Calculated properties

ZnTe (space group P6_422) by r²SCAN+rVV10 => formation energy from the elements -0.39 eV atom⁻¹; vs measured: ZnTe (F-43m): formation enthalpy -28.1 kcal/mol (298 K)
TbNiGe (space group Pnma) by r²SCAN => formation energy from the elements -0.84 eV atom⁻¹
LaPdCuSi2 (space group I-4m2) by r²SCAN => D_calc 6.84 g/cm^3, energy relative to the most stable decomposition products 0 meV per atom, cohesive energy (E_coh) 5.04 eV atom⁻¹, density of states at the Fermi level 0.36 per eV per atom
Ca2Pd2Ge (space group Fdd2) by r²SCAN+DMFT at 600 K with a fixed double counting, paramagnetic => gap in the paramagnetic DMFT spectral function 0.0 eV, largest equal-time local moment along one axis in DMFT 0.49 μ_B, DMFT long-time local moment along one axis in the paramagnetic state, maximum over sites 0.00 μ_B
Ti3GeC2 MAX phase by derived from the RPA on formation and cohesion (on r²SCAN's orbitals) => heat released on formation per unit weight in the random phase approximation 2.141 kJ/g
NaAu3O4 (space group Pm-3n) by the RPA on the volume (on PBEsol's orbitals) => RPA equilibrium volume 13.11 Å³/atom
beta-B6O by r²SCAN => formation energy from the elements -0.75 eV atom⁻¹
KTlSiSe3 (space group C2/m) by r²SCAN => bulk modulus K 16 GPa
Nb3P2 (space group P4/m) by r²SCAN => shear modulus 110 GPa, elastic modulus 278 GPa
YPt2Si (space group Pnma) by r²SCAN => shear modulus 56 GPa, elastic modulus 149 GPa
Ba2Bi2O5 (space group P2_1/c) by r²SCAN+rVV10 => volume 18.3 Å³/atom
CeScSi-type TbTiGe by r²SCAN (remark: 4f moments left out) => site magnetic moment (max.) 1.02 μ_B, μ_0M_s 0.35 T, absolute value of the spin polarization at EF 34 %, energy of the lowest non-ferromagnetic order relative to the ferromagnetic state 90 meV per magnetic atom; vs measured: TbTiGe (P4/nmm): ordered moment 9 μB (for Tb, give or take 0.6, at 2 K, by neutron diffraction, on a powder)
Mg2Cd2TeSe3 (space group C2), temperature: 300, mass of: Mg, mass: 112.4 by Boltzmann equation in r²SCAN, with Mg's mass set to 112.4 => directionally averaged κL at room temperature from the r2SCAN phonon BTE with one element's mass altered 5.79 W/(m·K), r2SCAN Boltzmann-transport lattice thermal conductivity κl along the best-conducting direction at room temperature after mass substitution on one element 6.04 W/(m·K), smallest principal component of the lattice thermal conductivity tensor at room temperature from the Boltzmann transport equation with r²SCAN and a modified mass for one element 5.52 W/(m·K), κL,max/κL,min at room temperature (r²SCAN, BTE, mass of one element modified) 1.10, isotopically pure average lattice thermal conductivity at room temperature (r2SCAN, BTE, one element's mass changed) 5.91 W/(m·K), average phonon linewidth-to-frequency ratio at room temperature from the r2SCAN Boltzmann transport equation with the mass of one element modified 2.00 %
Ra2IrO5(101) surface (space group Pnma) by r²SCAN+rVV10 => surface formation energy 0.72 J m⁻²
ZnMnS2 (space group P3m1) by r²SCAN+U => theoretical Eg (direct) 2.63 eV
ilmenite-type MgSnO3 by AFQMC on the volume (with the RPA's size correction) => AFQMC bulk modulus 154 GPa, AFQMC equilibrium volume 11.25 Å³/atom, auxiliary-field quantum Monte Carlo correction to the volume -0.4 %
K2FeO4 (space group Pnma) by r²SCAN+U => shear modulus 15 GPa, elastic modulus 40 GPa
AlSiTe3 (space group R-3) by HSE => theoretical electronic band gap 1.88 eV
YHf3N4 (space group R-3m) by r²SCAN => formation energy from the elements -1.92 eV atom⁻¹
CaTh3N4 (space group Pm-3m), (310) surface by r²SCAN => surface formation energy 1.37 J m⁻²
CoPO4 (space group Cc) by r²SCAN+U+rVV10 => site magnetic moment (max.) 2.89 μ_B, μ_0M_s 0.00 T, energy of the lowest non-ferromagnetic order relative to the ferromagnetic state -15 meV per magnetic atom; vs measured: CoPO4 (Pnma): ordered moment 3.1 μB (for Co, neutron powder diffraction)
TiPd3Pt4 (space group I4/mmm) by the RPA on formation and cohesion (on r²SCAN's orbitals) => E_coh (RPA) 5.18 eV atom⁻¹
Mn2V3O8 (space group C2/m) by HSE => magnetic moment per atom 0.00 μB per atom
HfCu4Si2 (space group P4_2/mnm) by r²SCAN => bulk modulus K 162 GPa
FeCo6 (space group C2/m) by r²SCAN => volume 11.1 Å³/atom
Ti4N(010) surface (space group Cmmm) by r²SCAN => work function φ 3.87 eV
Ag2TeS3 (space group Cc) by r²SCAN => shear modulus 12 GPa, elastic modulus 31 GPa
NaMn3Se6 (space group P-3m1) by r²SCAN+DMFT at 600 K with a fixed double counting, paramagnetic => gap in the paramagnetic DMFT spectral function 0.0 eV, largest equal-time local moment along one axis in DMFT 3.55 μ_B, long-time local moment from DMFT 3.32 μ_B
BaSn3S4 (space group Pm) by the RPA on formation and cohesion (on r²SCAN's orbitals) => E_coh (RPA) 3.81 eV atom⁻¹
LiVMoO6 (space group Cm), (201) surface by r²SCAN => surface formation energy 0.32 J m⁻²
LaNiCd (space group Cmcm) by r²SCAN => bulk modulus K 60 GPa
PrCoSi (space group P4/nmm) by r²SCAN (remark: 4f moments left out) => site magnetic moment (max.) 0.85 μ_B, μ_0M_s 0.00 T, absolute value of the spin polarization at EF 0.00 %, energy of the lowest non-ferromagnetic order relative to the ferromagnetic state -9 meV per magnetic atom